DFT results

formula & space group & case & theory & remark & result & experiment \\
\hline
Ba$_2$SrHf$_3$O$_9$ & P4/mmm, #123 & - & DFT (PBE) & without LO-TO splitting & highest Γ-point phonon frequency 752 1/cm & - \\
As2Se3 & - & sheet & r2SCAN+D3(BJ) & - & average two-dimensional elastic modulus E$_{2D}$ 40.84 N/m & - \\
TiHfCN & P4/mmm, #123 & under uniaxial strain of +0.8% in the [001] direction & DFT (PBEsol) & - & average volume per atom 10.9 Å^3/atom & - \\
PtCu4Al5 & C2/m & - & DFT (PBE) & - & density of states within about 0.2 eV of the Fermi energy 0.237 states/eV per atom & - \\
RuCo5Ni & Cm & +1.2% uniaxial strain along [010] & PET-OMat-S (machine-learned potential) & - & average volume per atom 11.4 Å^3/atom & - \\
ordered Mg$_{0.25}$Zn$_{0.75}$O & P3m1, #156 & - & rigid-ion Morse (force field) & - & average volume per atom 11.7 Å^3/atom & - \\
Ni$_2$Ge & P6$_3$/mmc, #194 & - & DFT (PBE) & - & average volume per atom 11.9 Å^3/atom & - \\
NiO & Fm$\bar{3}$m, #225 & - & DFT (PBEsol) & not the ground state & density of states within about 0.2 eV of the Fermi energy 0.886 states/eV per atom; mean Fermi speed 3.660 10⁵ m/s; electron spin polarization in an energy window around E$_F$ -20.88 %; maximum local spin moment 0.912 Bohr magnetons & ordered moment = 1.93 μB (for Ni) \\
ZnCdAl & P4mm, #99 & under uniaxial strain of -2% in the [110] direction & DFT (PBEsol) & - & theoretical bandgap 0.00 eV & - \\
δ-WN & P$\bar{6}$m2, #187 & - & DFT (PBEsol) & - & density of states within about 0.2 eV of the Fermi energy 0.489 states/eV per atom; mean Fermi speed 7.364 10⁵ m/s & - \\
Ni$_4$Bi$_3$Sb & P$\bar{3}$m1, #164 & ordered, space group P$\bar{3}$m1, 25% unlike pairs & MACE-MPA-0 (machine-learned potential) & - & energy per atom referenced to the P$\bar{6}$m2 atomic arrangement 2.760 meV atom⁻¹ & - \\
NaSbO$_3$ & P4/mbm, #127 & - & DFT (r2SCAN) & - & energy relative to the Pnma phase 29.57 meV atom⁻¹ & - \\
FeMn2MoO6 & P1, no. 1 & - & DFT (r2SCAN) & - & maximum local spin moment 4.460 Bohr magnetons & FeMn2MoO6 (R3): ordered moment = 4 μB (for Mn, 10 K, powder neutron diffraction) \\
MoSe$_3$ & P2$_1$/m, #11 & - & DFT-LDA & - & average volume per atom 25.1 Å^3/atom & - \\
MgAgN & Pnma, #62 & under uniaxial strain of -1.6% in the [100] direction & PET-MAD-S 1.6 (machine-learned potential) & - & average volume per atom 13.2 Å^3/atom & - \\
LiBiZr2Se6 & Pmm2 & at 2 GPa & DFT-LDA & - & theoretical minimum direct band gap 0.769 eV & - \\